Simulation summary

We ran r²SCAN+rVV10 on a Sn-for-Sc substitution in Sc6MoO12 (space group No. 148) (1 in 18) (remark: doubtful: it includes the strain energy of another functional's geometry) and found that its substitution energy is 5.7 eV.
When Ti5GeSb2 (space group I4/mcm) is calculated with HSE, the calculated band gap is 0.0 eV.
We ran MS2 on WAlC2 (space group No. 156) and found that its density of states within about 0.4 eV of the Fermi level is 0.371 states/eV per atom.
When neutral Si on the Au site (4-fold site) in GdAu2Si2 (space group No. 129) (30-atom cell, from the pure elements) is calculated with GGA-PBEsol, the formation energy is 1.1 eV.
When a Br-for-S substitution (site 4 of 6) in ZrSnS3Se (space group No. 8) (16.7% Br) is calculated with GGA-PBEsol, the density of states within about 0.4 eV of the Fermi level is 0.234 states/eV per atom.
When In8N3As5 (space group No. 119) is calculated with r²SCAN+SOC, the density of states within about 0.4 eV of the Fermi level is 0.179 states/eV per atom.
When a neutral Ir vacancy defect in Zr2IrNi3Si4 (space group No. 115) (40-atom cell, from the pure elements) is calculated with SOGGA (remark: doubtful: it includes the strain energy of another functional's geometry), the formation energy is 2.3 eV.
We ran vdW-DF-cx on a Sn-for-Al substitution (8-fold site) in ScCu4ZnAl2 (space group No. 123) (1 in 8) and found that its density of states within about 0.4 eV of the Fermi level is 0.384 states/eV per atom.
When SnGe4Se4Te (space group R3m) is calculated with HSE, the volume is 25 Å³ per atom.
We ran r²SCAN on Mn2ZnGa9 (space group No. 1) (middle pair) and found that its density of states within about 0.4 eV of the Fermi level is 0.458 states/eV per atom, its spin polarisation near the Fermi level is -39.23 %, its net spin moment of the cell is 11.99 μB and its largest spin moment on one atom is 3.140 μB.
When TaPtIn (space group No. 216) is calculated with HSE, the volume is 20 Å³ per atom.
We ran HSE on Sn substituting for Mg in Mg2LaPt2 (space group P2/m) (1 in 12) (remark: doubtful: it includes the strain energy of another functional's geometry) and found that its substitution energy is -0.1 eV.
We ran SevenNet-0+D3(BJ) (machine-learned potential) on KLi2Au3P2 (space group R-3m) (remark: doubtful: the cell is unstable against strain in DFT) and found that its bulk modulus is 43 GPa.
We ran GAM on a neutral H interstitial in Ru2CuO6 (space group P42/mnm) (36-atom cell, from the pure elements) (remark: doubtful: it includes the strain energy of another functional's geometry) and found that its formation energy is -0.8 eV.
When the (11-20) surface plane of Ge4S2SeTe (space group No. 160) (7.8 Å film) is calculated with HSEsol, the calculated smallest direct gap is 1.593 eV.
When a two-dimensional (2D) nanosheet of Mg2MnCl6 (space group No. 12) (1 layer) is calculated with r²SCAN, the net magnetic moment is 0.6 μB per atom.
We ran vdW-DF3-opt2 on the (11-20) surface plane of Ca2LaAg2Ge2 (space group No. 166) (11.4 Å film) and found that its work function is 3.5 eV.
We ran r²SCAN+SOC on the (010) surface plane of Ti3InN (space group No. 12) (8.3 Å film) and found that its density of states within about 0.2 eV of the Fermi level is 0.881 states/eV per atom.
We ran r²SCAN+rVV10 on silver aluminate (space group No. 33) and found that its calculated widest gap near the Fermi level is 1.232 eV and its calculated gap between filled and empty levels is 1.232 eV. Experiment gives it a band gap of 2.83 eV.
We ran DD-r²SCANH on RbKCa2Sb2 (space group No. 99) and found that its calculated widest gap near the Fermi level is 2.637 eV and its calculated gap between filled and empty levels is 2.637 eV.
We ran rMS-RPBEl on PtTe (space group No. 166) and found that its density of states within about 0.4 eV of the Fermi level is 0.437 states/eV per atom.
We ran DD-RSH-CAM on a Cl-for-O substitution (next to 1 W) in Ba2WMoO8 (space group No. 82) (1 in 16) (remark: doubtful: differences from other cells or methods may come from unequal k-meshes, smearings or other settings) and found that its largest spin moment on one atom is 0.433 μB.
When Cr substituting for Ga in α-AgGaO2 (space group R-3m) (1 in 7) is calculated with PBEsol+DMFT, the largest lasting moment of a d shell in the paramagnet is 2.941 μB and the largest instantaneous moment of a d shell is 3.077 μB.
When Ta4GeSi (space group No. 124) is calculated with PET-OMat-S (machine-learned potential), the elastic constant C44 is 117.4 GPa, the Poisson's ratio (Hill average) is 0.278, the longitudinal speed of sound in a polycrystal is 5.016 km/s, the transverse speed of sound in a polycrystal is 2.782 km/s and the elastic Debye temperature is 361.7 K.
We ran r²SCAN+SOC on a neutral Au-on-Ag antisite in Au3Ag2Bi3 (space group P63/mcm) (32-atom cell) and found that its density of states within about 0.4 eV of the Fermi level is 0.373 states/eV per atom.
We ran r²SCAN+D3(BJ)-ATM on the (11-20) surface of Ti4GaC2Se (space group P-6m2) (6.3 Å film) and found that its surface energy is 2.4 J/m².
When CoNi3 (space group R-3m) is calculated with HSE (remark: doubtful: the cell isn't fully relaxed), the density of states within about 0.4 eV of the Fermi level is 0.450 states/eV per atom, the spin polarisation near the Fermi level is -48.47 % and the largest spin moment on one atom is 2.300 μB. As measured, CoNi3 (Fm-3m) has an ordered moment of 1.9 μB (for Co, neutron diffraction).
We ran PET-OMat-S (machine-learned potential) on Cr2Co2Ni3Pt (space group No. 69) and found that its formation energy is 0.0 eV per atom.
When a S-for-O substitution (site 3 of 4) in mullite-type Bi2Fe4O9 (1 in 18) is calculated with r²SCAN (remark: not the ground state), the calculated widest gap near the Fermi level is 0.636 eV and the calculated gap between filled and empty levels is 0.636 eV. Measurements on undoped Bi2Fe4O9 (Pbam) find a band gap of 2.1 eV (approximate value).
When a Lu-for-Gd substitution in RbGd2CuS4 (space group No. 63) (25% Lu) is calculated with GGA-PBEsol, the calculated widest gap near the Fermi level is 0.778 eV and the calculated gap between filled and empty levels is 0.778 eV.
When the (010) surface plane of Cs2PdTe2 (space group No. 71) (12.3 Å film) is calculated with r²SCAN+SOC (remark: doubtful: it includes the strain energy of another functional's geometry), the surface energy is 0.4 J/m².
We ran GGA-PBEsol on a Zr-for-Mg substitution in chalcopyrite magnesium germanium phosphide (1 in 10) and found that its calculated widest gap near the Fermi level is 0.772 eV and its calculated gap between filled and empty levels is 0.000 eV. Measurements on undoped MgGeP2 (sphalerite, F-43m) find a band gap of 2.0 eV.